DFT results

Formula & Symmetry & System & Theory & Remark & Result & experiment \\
\hline
rock-salt silver bromide & Fm-3m & (111) biaxial strain, ε$_∥$ = +1%, ε$_⊥$ = 0 & PW91 & - & strain energy 1.183 meV per atom; mean in-plane stress σ$_∥$ (positive = tensile) 0.817 GPa & - \\
Zr3Ta3Ga4 & Amm2 & -1.6% biaxial strain in the (001) plane & PET-OMat-S (machine-learned potential) & - & strain energy 8.310 meV per atom; mean in-plane stress σ$_∥$ (positive = tensile) -4.654 GPa & - \\
Ru$_3$Ni$_2$ & Immm & - & WC & doubtful: it includes the strain energy of another functional's geometry & formation energy 0.14 eV/atom & - \\
NbVC & P3m1 & - & r²SCAN & - & formation energy -0.55 eV/atom & - \\
rock-salt CaS & Fm-3m & at 1.5 GPa & HSE & - & calculated smallest direct gap 4.497 eV & CaS (Fm-3m) at ambient pressure: smallest direct gap = 5.34 eV \\
ordered Ge$_{1.5}$Sn$_{1.5}$N$_4$ & P-6 & - & PET-OMat-S (machine-learned potential) & - & mean atomic volume 14.7 Å^3/atom & - \\
RhCu$_3$ & Cmme & - & GGA-PBEsol & - & unit-cell edge length a 2.658 Å; length of lattice vector b 4.354 Å; c 17.06 Å; mass density 9.878 g/cm3; average nearest-neighbor distance 2.480 Å; shortest bond length from Cu to its first coordination sphere 2.455 Å & - \\
Mn3Co3Sn2 & P4mm & - & GGA-PBE & not the ground state & density of states N(E) averaged over approximately E$_F$ ± 0.2 eV 1.080 states/eV per atom; spin polarisation near the Fermi level -30.18 %; highest spin moment of any atom 2.506 μ_B & - \\
sodium niobate & R3c & - & GGA-PBE & doubtful & hole effective mass m$_h$* harmonically averaged over directions 2.930 mₑ & - \\
Li$_2$GeTeO$_6$ & R3 & biaxially strained by -0.5% in the (11-20) plane & GGA-PBE & - & strain energy 0.624 meV per atom; mean in-plane stress σ$_∥$ (positive = tensile) -1.631 GPa & - \\
fluorite-type PtIn$_2$ & - & - & GGA-PBE & without LO-TO splitting & highest-frequency Γ mode without LO–TO splitting 130 cm⁻¹ & - \\
WMoSe6 & P4/mmm & - & PET-MAD-S 1.6 (machine-learned potential) & - & lowest optical phonon frequency at Γ (imaginary shown as negative) -61.71 cm⁻¹ & - \\
Na$_2$Zn$_2$CSe & P4mm & - & PET-OMat-S (machine-learned potential) & - & stiffness matrix element C44 3.54 GPa; ν$_{VRH}$ 0.359; polycrystalline longitudinal elastic wave velocity v$_l$ 3.844 km s⁻¹; v$_t$ (polycrystal) 1.803 km s⁻¹; θ$_D$^el 229.3 K & - \\
MoSnS$_4$ & Cmmm & pressure: 3 GPa & SevenNet-0 (machine-learned potential) & - & mean atomic volume 21.2 Å^3/atom & - \\
TaNiSi & F-43m & - & DFT-LDA & - & mass density 10.25 g/cm3; average nearest-neighbor distance 2.415 Å; unit-cell edge length a 5.578 Å; average of the 4 shortest interatomic distances from the Ta site 2.415 Å & - \\
MoReP$_2$Cl$_2$ & Cm & biaxially strained by -4.5% in the (100) plane & PBE+D3(BJ) & - & unit-cell edge length a 12.90 Å; length of lattice vector b 3.009 Å; c 5.158 Å; mass density 6.967 g/cm3; average nearest-neighbor distance 2.390 Å; shortest bond length from Mo to its first coordination sphere 2.393 Å & - \\
YPbPS & P4/mmm & - & PW91 & - & calculated E$_g$ 0.00 eV & - \\
lithium thiogallate & R-3m & - & PET-OMat-S (machine-learned potential) & without LO-TO splitting & highest-frequency Γ mode without LO–TO splitting 339 cm⁻¹ & - \\
Pb3C2Ge & Imm2 & - & PET-OMat-S (machine-learned potential) & - & isotropic shear modulus μ (Hill approximation) 32.70 GPa; Hill Young's modulus E$_H$ 83.02 GPa; ν$_{VRH}$ 0.269; polycrystalline longitudinal elastic wave velocity v$_l$ 3.483 km s⁻¹; v$_t$ (polycrystal) 1.957 km s⁻¹; θ$_D$^el 227.1 K & - \\
ordered In$_{0.5}$Al$_{0.5}$As$_{0.5}$P$_{0.5}$ & Pmm2 & uniaxial [100] strain of -1% & PBE0@PBE & - & calculated E$_g$ 2.21 eV & - \\
ordered Ga$_{1.5}$Al$_{0.5}$O$_3$ & R3 & biaxially strained by +1.6% in the (0001) plane & GFN1-xTB (tight binding) & - & strain energy 4.761 meV per atom; mean in-plane stress σ$_∥$ (positive = tensile) 4.565 GPa & - \\
Ca$_2$AuAs & Fm-3m & biaxially strained by -3% in the (110) plane & GGA-PBE & - & mean atomic volume 23.2 Å^3/atom & - \\
Pt$_3$PdGe$_2$Si$_2$ & Pm & uniaxial [001] strain of +1.6% & MS2 & - & density of states N(E) averaged over approximately E$_F$ ± 0.2 eV 0.256 states/eV per atom & - \\
ordered Mg$_{0.25}$Zn$_{0.75}$S & P3m1 & biaxially strained by +2% in the (0001) plane & MACE-MPA-0+D3(BJ) (machine-learned potential) & without LO-TO splitting & highest-frequency Γ mode without LO–TO splitting 359 cm⁻¹ & - \\